Sr2BiAsO6 (I4/m), -4.5% biaxial strain in the (001) plane
functional: DFT (PBE)
E(ε) − E(0): 44.17 meV atom⁻¹
average in-plane normal stress (+ tensile, − compressive): -11.59 GPa

AsGa₂N (Cm), -0.5% biaxial strain in the (001) plane
functional: r2SCAN meta-GGA
longest Ga bond length in the first coordination shell: 2.384 Å
strain along the (001) plane normal: 0.407 %

GeSSeSn, ultrathin sheet, +2% biaxial strain in its plane
functional: LAK
calculated minimum vertical band gap: 1.711 eV

TaNbC (P21/m)
functional: PET-OMat-S (machine-learned potential)
K0: 221 GPa

NaO₃P (R3m)
functional: rev-vdW-DF2
remark: doubtful: the cell is unstable against strain in DFT
stiffness matrix element C11: 41.03 GPa
stiffness matrix element C12: 20.33 GPa
stiffness matrix element C13: 0.79 GPa
stiffness matrix element C33: 33.27 GPa
stiffness matrix element C44: -7.94 GPa

anatase TiO2 (I41/amd), +2.4% biaxial strain in the (001) plane
functional: GW (G0W0 from PBE)
calculated energy band gap: 3.3 eV
measured: unstrained TiO2 (anatase, I41/amd): band gap 3.2 eV

Mn2P (P-62m)
functional: DFT (PBE)
a-axis length: 6.073 Å
c-axis length: 3.257 Å
crystallographic density Dx: 6.744 g/cm^3
mean nearest-neighbour distance: 2.320 Å
measured: a = 6.09, c = 3.46 Å (C22 type), density 6.33 g/cm³

O₄TiW (P4̄2₁m), +1.5% biaxial strain in the (001) plane
functional: DFT (PBEsol)
remark: doubtful: the average over energy may be far from the value at the Fermi level itself, and can even change the other way
near-Fermi-level density of states (DOS, window half-width ≈ 0.4 eV): 0.464 states/eV per atom

Co₈NbTiW₂ (P3m1)
functional: SevenNet-l3i5 (machine-learned potential)
heat of formation: -0.2 eV atom⁻¹

ordered Zr₀.₂₅Ti₀.₇₅Se₂ (Cmmm)
functional: MACE-MPA-0 (machine-learned potential)
lowest zone-center optical phonon frequency (negative if imaginary): 31.33 cm⁻¹

GeN₄Si₂ (Pm), +1.6% uniaxial strain along [001]
functional: DFT (PBE)
calculated minimum vertical band gap: 3.769 eV

F₄LiSc (R3̄m), +3% shear strain between [0001] and [1-100]
functional: HSEsol
calculated energy band gap: 8.2 eV

ordered In₀.₈Al₀.₂P (R3m)
functional: DFT (PBE)
a-axis length: 4.145 Å
c-axis length: 50.82 Å
crystallographic density Dx: 4.223 g/cm^3
mean nearest-neighbour distance: 2.512 Å
d_min(In–first shell): 2.555 Å
longest In bond length in the first coordination shell: 2.590 Å

AsCaIn (P6̄2m)
functional: DFT (PBE)
heat of formation: -0.6 eV atom⁻¹

BaPtIn (P-6m2)
functional: DFT (PBEsol)
calculated energy band gap: 0.0 eV

OSr (Fm3̄m), on the lattice of BaO
functional: DFT-LDA
directionally averaged hole effective mass (harmonic mean): 0.847 m0

BaSrIrO4 (I4mm), +2.4% biaxial strain in the (001) plane
functional: r2SCAN meta-GGA
near-Fermi-level density of states (DOS, window half-width ≈ 0.2 eV): 0.584 states/eV per atom
E(ε) − E(0): 15.26 meV atom⁻¹
average in-plane normal stress (+ tensile, − compressive): 6.683 GPa

ordered Ta₁.₅Nb₁.₅Br₈ (Cm), -0.5% biaxial strain in the (001) plane
functional: PBE+D3(BJ)
mean atomic volume: 25 Å³ per atom

AgAl₁₁V₄ (P4mm)
functional: DFT (PBE)
total magnetic moment per atom: 0.0 μB per atom

MgZnO2 (P3m1), +1.5% biaxial strain in the (0001) plane
functional: PET-OMat-S+D3(BJ) (machine-learned potential)
E(ε) − E(0): 2.885 meV atom⁻¹
average in-plane normal stress (+ tensile, − compressive): 2.518 GPa

CrKS₂ (R3̄m), spins alternating (10-10) planes
functional: WC
remark: doubtful: it includes the strain energy of another functional's geometry
energy difference ΔE relative to the ferromagnetically initialised solution: 47.57 meV per Cr atom

Ti2NbW3Al10 (P4mm), +3% biaxial strain in the (110) plane, other dimensions held
functional: DFT-LDA
near-Fermi-level density of states (DOS, window half-width ≈ 0.4 eV): 0.535 states/eV per atom
average in-plane normal stress (+ tensile, − compressive): 10.12 GPa

L12 AgPt₃
functional: DFT-LDA
remark: doubtful
average electron speed at the Fermi level: 4.164 10⁵ m/s

RbPbI2Br (Pmmm), at 4 GPa
functional: PBE+D3(BJ)
mean atomic volume: 37 Å³ per atom